We ran LDA on cubic Co<sub>2</sub>CuO<sub>4</sub> (#227) and found that its net magnetization is 0.00 μB per atom.
When PdNi3 (Cmmm) (-2.4% biaxial strain in the (100) plane) is calculated with PBEsol, the net magnetization is 0.56 μB per atom. In the lab, unstrained Ni0.75Pd0.25 (alloy, Fm-3m) shows a saturation moment per atom of 0.59 μB.